{"formula": "Zn2Hg4Se3Te3", "sg": "Pm, #6", "xc": "PET-OMat-S (machine-learned potential)", "VRH shear modulus G [GPa]": 15.18, "Hill-averaged Young's modulus [GPa]": 40.33}
{"formula": "Lu2Si2O7 (lutetium pyrosilicate)", "sg": "Fd-3m, #227", "case": "+0.5% uniaxial strain along [110]", "xc": "HSE06@PBE", "calculated smallest direct gap [eV]": 7.354, "lab value": "unstrained Lu2Si2O7 (C2/m): optical gap = 7.15 eV (10 K, exciton peak in synchrotron VUV luminescence excitation)"}
{"formula": "ordered In0.5Al0.5Sb", "sg": "P-4m2, #115", "xc": "HSE06+D3(BJ)", "calculated E_g [eV]": 1.51}
{"formula": "SnGe6C", "sg": "P3m1, #156", "case": "+1% uniaxial strain along [0001]", "xc": "r2SCAN", "mean atomic volume [Å³/atom]": 21.3}
{"formula": "GeSnO4", "sg": "Cmmm", "xc": "PBE", "bulk modulus K [GPa]": 195}
{"formula": "HgW6SiSe6", "sg": "P-6, #174", "xc": "PET-OMAD-S (machine-learned potential)", "remark": "without LO-TO splitting", "highest optical phonon frequency at Γ [1/cm]": 253}
{"formula": "ordered Cd0.5Hg0.5S", "sg": "P4/mmm, #123", "xc": "LDA (VWN)", "calculated E_g [eV]": 0.00}
{"formula": "Ti3Mo3C2N4", "sg": "P3m1", "case": "on the lattice of Hf3Mo3C2N4", "xc": "MS2", "density of electronic states g(E) within roughly 0.4 eV on either side of the Fermi level [states/eV per atom]": 0.464}
{"formula": "Ti2NbN3", "sg": "C2/m", "case": "-3% biaxial strain in the (001) plane, other dimensions held", "xc": "PBEsol", "density of electronic states g(E) within roughly 0.4 eV on either side of the Fermi level [states/eV per atom]": 0.404, "strain energy [meV/atom]": 41.92, "average of the two in-plane principal stresses (tension taken as positive) [GPa]": -24.37}
{"formula": "Ni-Zn-Al compound Ni3Zn2Al", "sg": "P4/mmm, #123", "case": "+2.4% uniaxial strain along [110]", "xc": "PET-OMAD-S (machine-learned potential)", "strain energy [meV/atom]": 1.164, "uniaxial stress (tension positive) [GPa]": 1.026}
{"formula": "copper cobalt chromium oxide (CuCo2CrO4)", "sg": "C2/m, #12", "case": "-0.5% biaxial strain in the (001) plane", "xc": "PBEsol", "maximum distance from Cr to its first-shell neighbors [Å]": 1.875, "perpendicular strain ε_⊥ along the (001) normal [%]": 0.546}
{"formula": "LiSbBr4", "sg": "P2/m", "case": "at 1 GPa", "xc": "LDA", "unit cell dimension a [Å]": 6.071, "lattice constant b [Å]": 3.955, "unit-cell parameter c [Å]": 6.551, "calculated density [g/cm3]": 4.738, "⟨d_NN⟩ [Å]": 2.649, "average distance from the Li site to its 6 nearest neighbors [Å]": 2.622}